Simulation summary

[GGA-PBEsol] NiZnGa2 (P-3m1), at 4 GPa: volume = 15 A^3/atom
[PBE+U] CrF7MgRb (Cmcm, orthorhombic): volume = 13 A^3/atom
[SevenNet-l3i5+D3(BJ) (machine-learned potential)] Br4InNa (P3m1, trigonal), uniaxial [11-20] strain of -1.5%: volume = 28 A^3/atom [experiment: unstrained Br4InNa (P212121): volume = 32.80 Å³/atom (diffraction)]
[GGA-PBEsol] KZn2BO3Cl2 (R32), -1.6% biaxial strain in the (0001) plane: volume = 20 A^3/atom
[DFT-LDA] AuBiTe2 (P3m1): volume = 35 A^3/atom
[RPBE] B2 CoFe (Pm-3m, cubic), uniaxial [110] strain of -3%: volume = 12 A^3/atom [experiment: unstrained CoFe (Pm-3m): volume = 11.66 Å³/atom (diffraction)]
[GGA-PBE] S10Ta3V (P4mm, tetragonal): volume = 33 A^3/atom
[GGA-PBEsol] hexagonal zinc selenide: volume = 22 A^3/atom [experiment: volume = 22.39 Å³/atom (diffraction)]